Simulation summary

When LiAc3B2O8 (P-3m1) is calculated with HSE, the calculated smallest direct band-gap energy E_g,dir is 6.10 eV, the calculated band gap including spin-orbit coupling is 5.82 eV and the calculated direct band gap with SOC is 5.90 eV.

We ran HSE on Ag3PdCl6F2 (C2/m) and found that its calculated smallest direct band-gap energy E_g,dir is 0.30 eV.

We ran HSE on Rb2Pu3O8(SeO3)2 (P-1) and found that its calculated smallest direct band-gap energy E_g,dir is 2.78 eV.

We ran r2SCAN+U on Cu5F8 (C2/m) and found that its calculated smallest direct band-gap energy E_g,dir is 0.73 eV.

We ran HSE on RbZnInO3 (P21/m) and found that its calculated smallest direct band-gap energy E_g,dir is 2.90 eV and its calculated band gap including spin-orbit coupling is 2.87 eV.

When K6O2S (C2/m) is calculated with HSE, the calculated smallest direct band-gap energy E_g,dir is 1.79 eV and the calculated band gap including spin-orbit coupling is 1.79 eV.

We ran HSE on Mg2TaNi3Sb3 (Cc) and found that its calculated smallest direct band-gap energy E_g,dir is 0.73 eV, its calculated band gap including spin-orbit coupling is 0.62 eV and its calculated direct band gap with SOC is 0.74 eV.

We ran HSE on Li4NiMoO6 (C2) and found that its calculated smallest direct band-gap energy E_g,dir is 3.06 eV.

When NiScTeO6 (P42nm) is calculated with HSE, the calculated smallest direct band-gap energy E_g,dir is 1.88 eV and the calculated band gap including spin-orbit coupling is 1.86 eV.

When CsLiCl2F8 (C2/m) is calculated with HSE, the calculated smallest direct band-gap energy E_g,dir is 5.30 eV and the calculated band gap including spin-orbit coupling is 5.22 eV.

We ran HSE on Ba2CrNbO6 (P6_3/mmc) and found that its calculated smallest direct band-gap energy E_g,dir is 3.30 eV.

We ran HSE on RbKTe5 (Cm) and found that its calculated smallest direct band-gap energy E_g,dir is 0.93 eV, its calculated band gap including spin-orbit coupling is 0.61 eV and its calculated direct band gap with SOC is 0.88 eV.

When K3Y3PuS8 (R-3m) is calculated with HSE, the calculated smallest direct band-gap energy E_g,dir is 2.18 eV.

We ran HSE on TiP2S6 (P4_2/m) and found that its calculated smallest direct band-gap energy E_g,dir is 2.00 eV and its calculated band gap including spin-orbit coupling is 1.85 eV.

We ran HSE on MnO2 (manganese dioxide) (P6_3mc) and found that its calculated smallest direct band-gap energy E_g,dir is 3.46 eV. When MnO2 (P42/mnm) is measured, the band gap is 0.26 eV (powder).

We ran HSE on CuAsSe2 (Pna2_1) and found that its calculated smallest direct band-gap energy E_g,dir is 0.71 eV, its calculated band gap including spin-orbit coupling is 0.57 eV and its calculated direct band gap with SOC is 0.67 eV.

When Sr2ZnWO6 (strontium zinc tungstate) (P2_1/c) is calculated with HSE, the calculated smallest direct band-gap energy E_g,dir is 4.77 eV, the calculated band gap including spin-orbit coupling is 4.50 eV and the calculated direct band gap with SOC is 4.63 eV.

When Sr3LaCr2O8 (Amm2) is calculated with r2SCAN+U, the calculated smallest direct band-gap energy E_g,dir is 0.61 eV.

We ran HSE on perovskite sodium antimonate (Pnma) and found that its calculated smallest direct band-gap energy E_g,dir is 3.02 eV, its calculated band gap including spin-orbit coupling is 3.03 eV and its calculated direct band gap with SOC is 3.03 eV. Measurements on NaSbO3 (ilmenite, R-3) find a band gap of 3.6 eV.

When LuSI (Pmmn) is calculated with HSE, the calculated smallest direct band-gap energy E_g,dir is 3.41 eV, the calculated band gap including spin-orbit coupling is 3.21 eV and the calculated direct band gap with SOC is 3.21 eV.

When Sr2ZnUO6 (P21/c) is calculated with HSE, the calculated smallest direct band-gap energy E_g,dir is 3.66 eV, the calculated band gap including spin-orbit coupling is 3.36 eV and the calculated direct band gap with SOC is 3.38 eV.

When C7H11NOS (P-1) is calculated with HSE, the calculated smallest direct band-gap energy E_g,dir is 5.21 eV and the calculated band gap including spin-orbit coupling is 5.21 eV.

When Cs3NaU2S6 (C2/m) is calculated with HSE, the calculated smallest direct band-gap energy E_g,dir is 2.39 eV.

We ran HSE on LiSrWF8 (I-4) and found that its calculated smallest direct band-gap energy E_g,dir is 3.50 eV.

We ran HSE on FeGa2Se4 (I-4) and found that its calculated smallest direct band-gap energy E_g,dir is 2.68 eV.

When MgMnCrS4 (C2/c) is calculated with HSE, the calculated smallest direct band-gap energy E_g,dir is 0.92 eV.

When La3Fe4CmO12 (Pm) is calculated with HSE, the calculated smallest direct band-gap energy E_g,dir is 3.63 eV and the calculated band gap including spin-orbit coupling is 3.37 eV.

We ran HSE on Rb4SnO4 (P-1) and found that its calculated smallest direct band-gap energy E_g,dir is 3.86 eV, its calculated band gap including spin-orbit coupling is 3.80 eV and its calculated direct band gap with SOC is 3.86 eV.

When TlMgScCl6 (P-31c) is calculated with r2SCAN+rVV10, the calculated smallest direct band-gap energy E_g,dir is 3.68 eV and the calculated band gap including spin-orbit coupling is 3.57 eV.

When K5AmO6 (C2/m) is calculated with r²SCAN, the calculated smallest direct band-gap energy E_g,dir is 0.60 eV and the calculated band gap including spin-orbit coupling is 1.25 eV.

When PbB12H12 (P31c) is calculated with r²SCAN, the calculated smallest direct band-gap energy E_g,dir is 4.51 eV and the calculated band gap including spin-orbit coupling is 3.50 eV.

We ran r2SCAN+U on Rb3Cd2NiF9 (P-3m1) and found that its calculated smallest direct band-gap energy E_g,dir is 4.21 eV.